Computed values

According to HSEsol, the neutral Ge vacancy in Ti6IrGe2 [P-62m] (27 atoms per supercell) has an average DOS within approximately ±0.4 eV of the Fermi level of 0.794 states/eV per atom. At the WC level, the RhPt3(100) surface [I4/mmm] (thickness t = 5.8 Å) shows a WF of 5.58 eV. At the MACE-MPA-0 (machine-learned potential) level, Co4Ni [C2/m] shows a bulk modulus of 211 GPa. As measured, MgTiO3 (R-3) has a volume of 10.26 Å³/atom (diffraction). According to Hartree-Fock, ilmenite magnesium titanium trioxide has a volume of 10.2 Å^3/atom. At the HSE12 level, the Sn3Sb2As(001) surface [I4/mmm] (thickness t = 17.9 Å) shows a theoretical band gap Eg of 0.00 eV. As measured, bulk CsAuBr3 (I4/mmm) has a band gap of 1.6 eV (optical measurement). At the HSE06@PBE level, the tetragonal CsAuBr3 perovskite(100) surface [I4/mmm] (thickness t = 7.6 Å) shows a theoretical band gap Eg of 2.22 eV. According to HSE06 hybrid DFT, the (100) surface of CsCNSe [Pnma] (8.1 Å film) has a theoretical direct gap Eg,dir of 4.719 eV. At the EV93 level, the MgTi4N5(010) surface [Immm] (thickness t = 6.3 Å) shows a WF of 2.25 eV. According to HSE06 hybrid DFT, the Ag2HgSnS3Te(010) surface [Cm] (thickness t = 12.3 Å) has a VBM depth below vacuum of 6.45 eV. At the HSE06 hybrid DFT level, the ZrTaW2C4(001) surface [P21/m] (thickness t = 9.0 Å) (remark: doubtful: it includes the strain energy of another functional's geometry) shows a surface energy γ of 1.55 J/m^2. According to MACE-MPA-0 (machine-learned potential), neutral Zr on the Hf site in Hf3Zr7Ga3Sb3 [P-62m] (pure-element reservoirs, 32-atom supercell) has an E_form of -0.30 eV. At the r²SCAN+rVV10 level, the (100) surface of CaTiN2 [Pmmn] (3.6 Å film) shows a VBM depth below vacuum of 3.56 eV. At the HSE06 hybrid DFT level, an Ir atom occupying a Zn lattice site in stannite Cu2ZnSiTe4 [I-42m] (1 out of 4) shows a theoretical electronic gap between occupied and empty levels of 0.000 eV. At the r2SCAN meta-GGA level, the La5NS4(100) surface [I4/mmm] (thickness t = 8.1 Å) shows a nearest-neighbor distance averaged over all atoms of 2.701 Å, a vertical distance between the film's topmost and bottommost nuclei of 6.616 Å and a closest atom–atom distance of 2.228 Å. At the BEEF-vdW level, a Sn atom occupying a Te lattice site in Cu2ZnGeTe4 [I-42m] (1 out of 16) (remark: doubtful: it includes the strain energy of another functional's geometry) shows a substitution energy E_sub of 1.22 eV. According to r²SCAN+rVV10, Re substituting for Sb (5-fold site) in stibnite Sb2S3 [Pnma] (1 in 16) (remark: doubtful) has a maximum spin magnetic moment on a single atom of 1.124 Bohr magnetons. According to r²SCAN+D3(BJ), a Cl atom occupying a S lattice site (site 2 of 6) in NbW3S6Te2 [P3m1] (1 out of 18) has a substitution energy E_sub of 0.58 eV. In experiments on SrZrO3 (Pnma), the formation enthalpy is -1778.2 kJ/mol (298 K). According to r²SCAN+rVV10, strontium zirconium trioxide [Imma] (remark: doubtful: it includes the strain energy of another functional's geometry) has an enthalpy of formation of -3.70 eV/atom. According to DFT (PBEsol), the ZrTa2NbN4(110) surface [P4mm] (thickness t = 8.8 Å) has a WF of 2.90 eV. At the r2SCAN meta-GGA level, Ag substituting for Rh (4-fold site) in La2Rh3CuAl4 [P-4m2] (1 in 12) shows an average DOS within approximately ±0.4 eV of the Fermi level of 0.689 states/eV per atom. At the WC level, a thin film exposing the (010) face of Ba3In2Bi4 (ca. 7 Å thick, in the ordered crystal's own setting) shows an electron affinity of 3.16 eV. According to mTASK, an Y atom occupying a Tb lattice site in TbTl3 [Pm-3m] (Y doping level: 25%) (remark: not the ground state) has an average DOS within approximately ±0.4 eV of the Fermi level of 0.620 states/eV per atom, a spin polarization P close to the Fermi level of -42.78 %, a total spin moment per cell of 18.91 Bohr magnetons and a maximum spin magnetic moment on a single atom of 5.984 Bohr magnetons. According to HSE06 hybrid DFT, the NbW3Mo(010) surface [Fmm2] (thickness t = 4.5 Å) (remark: doubtful: it includes the strain energy of another functional's geometry) has a surface energy γ of 3.27 J/m^2. According to DFT (PBEsol), Cs2Tl3Br5 [C2/m] (remark: doubtful) has a direction-averaged hole mass mh (harmonic mean) of 1.228 m₀.